ordered PbS0.375Se0.625 (space group Pmm2, #25); PBEsol; cell volume per atom: 27.4 Å³ per atom
ZrTaTi2Si4 (space group Pmmm, #47); PBEsol; longest Zr bond length in the first coordination shell: 2.947 Å
CdGa2GeN4 (space group I-4), +0.75% biaxial strain in the (001) plane; SevenNet-l3i5 (machine-learned potential); cell volume per atom: 12.7 Å³ per atom
GaP; PBE+D3(BJ); cell volume per atom: 20.7 Å³ per atom; vs measured: volume 20.24 Å³/atom (diffraction)